Calculations on pyrochlore Cd2Sb2O7 with DD-r2SCANH with spin-orbit coupling yield an offset of the lowest direct gap above the band gap computed with DD-r²SCANH of 0.09 eV. With r2SCANh, we obtain for ordered SiSe0.5S1.5 (P2221) a calculated smallest valence-to-conduction band separation at the same k-point of 3.81 eV, a mass density of 2.75 g/cc and an energy relative to the most stable decomposition products of 26 meV per atom. With r²SCAN, we obtain for orthorhombic perovskite CaCoO3 (Pnma) a mass density of 4.63 g/cc, an energy relative to the most stable decomposition products of 67 meV per atom, a cohesion energy of 5.03 eV per atom and a DOS at the Fermi level of 0.22 per eV per atom. With PBE, we obtain for monoclinic BiSbO4 (C2/c) an average volume per atom of 13.9 Å3/atom. Experimentally, it has a volume of 12.86 Å³/atom (293 K, diffraction). With r²SCAN, we obtain for Be2 H6 K1 Li1 (I4/mmm) an average volume per atom of 11.1 Å3/atom. Calculations on Eu1 Te1 (P63/mmc) with r2SCAN+rVV10 yield a maximum local moment m_max of 6.91 μ_B, a saturation magnetic polarisation Js of 0.95 T, an abs((N_↑ − N_↓)/(N_↑ + N_↓)) at EF of 100 % and an energy gain of the FM state over the most stable alternative spin configuration of 5 meV per magnetic atom. Measurements on Eu1 Te1 (NaCl type, Fm-3m) find an ordered moment of 6.94 μB (for Eu, extrapolated to 0 K). Calculations on LaBiCu2S4 (Pc) with r²SCAN yield a net magnetization of 0.00 Bohr magnetons per atom. With PBE, we obtain for Ca1 Cu2 (Imma) a mass density of 4.92 g/cc, an energy relative to the most stable decomposition products of 12 meV per atom, a cohesion energy of 3.12 eV per atom and a DOS at the Fermi level of 0.38 per eV per atom. With r2SCAN+rVV10, we obtain for ZnIn2S4 (I-42d) a mass density of 4.46 g/cc, an energy relative to the most stable decomposition products of 66 meV per atom and a cohesion energy of 3.53 eV per atom. In experiments on ZnIn2S4 ((III)a layered polytype, R3m), the density is 4.42 g/cm³. With r²SCAN, we obtain for trigonal Tl2MoO4 an average volume per atom of 19.8 Å3/atom. When it is measured, the volume is 19.68 Å³/atom (350 K, diffraction). Calculations on B2 C1 Cr3 W3 (P-62m) with PBE yield an E_f of -0.25 eV per atom. Calculations on ordered Na2Se0.75S0.25 (Pm-3m) with r²SCAN yield an average volume per atom of 25.2 Å3/atom. With r²SCAN, we obtain for N1 Na1 Sr1 (P-62m) a net magnetization of 0.00 Bohr magnetons per atom. With r²SCAN, we obtain for B3 Ir3 Ru4 (P63mc) an E_f of -0.11 eV per atom. Calculations on CsRb2AuGe4 (Pmmn) with r2SCAN+rVV10 yield a bulk modulus K of 22 GPa. Calculations on Cl1 Co1 S1 (P63mc) with HSE06 yield a calculated band gap Eg of 2.50 eV. Calculations on K1 S2 U1 (R-3m) with r2SCANh yield a net magnetization of 0.75 Bohr magnetons per atom. With r²SCAN, we obtain for Bi1 Tl1 Y2 Zn1 (R3m) an average volume per atom of 26.9 Å3/atom. Calculations on O6 Os1 Sc1 Sr2 (Fm-3m) with r²SCAN yield a mass density of 6.55 g/cc and a cohesion energy of 6.06 eV per atom. Calculations on Br6 Ir4 Se3 (P1) with HSE06 yield a calculated band gap Eg of 1.96 eV. Calculations on Li3 O13 Sb5 (R3) with r²SCAN yield a net magnetization of 0.00 Bohr magnetons per atom. Calculations on SiH2F2·H2O (P21) with r2SCAN+D4 yield an average volume per atom of 11.9 Å3/atom. Calculations on F1 Na1 Se2 V2 (I4mm) with r²SCAN yield a net magnetization of 0.00 Bohr magnetons per atom. With PBEsol, we obtain for Eu1 Li2 N2 Nb1 O2 (Fmm2) a Hubbard-I promotion energy of an f electron into empty conduction states of 7.6 eV. With r²SCAN, we obtain for SrNiZnP2 (P4/nmm) (no spin) an E_f of -0.81 eV per atom. With PBE, we obtain for C2 Cr1 Mn2 (Pnma) (non-spin-polarized) a bulk modulus K of 336 GPa. With PBE, we obtain for YMgScO4 (Cmc21) an average volume per atom of 11.6 Å3/atom. With PBE, we obtain for BaGe(BO3)2 (R-3) a net magnetization of 0.00 Bohr magnetons per atom. With PBE, we obtain for clinocervantite (SbO2) an average volume per atom of 13.5 Å3/atom. When SbO2 (C2/c) is measured, the volume is 12.66 Å³/atom (diffraction). Calculations on Br6 Pt1 Sn1 (R3) with HSE06 yield a calculated smallest valence-to-conduction band separation at the same k-point of 1.88 eV. With HSEsol, we obtain for NaAl3Te5 (P1) an E_f of -0.63 eV per atom. With G0W0 from r2SCAN (with r2SCAN's spin-orbit coupling added), we obtain for Ag1 F4 Na1 (C2/m) a calculated smallest direct gap from G0W0 with spin-orbit coupling of 5.20 eV and a calculated minimum direct gap minus fundamental gap from G0W0 with spin-orbit coupling of 0.12 eV.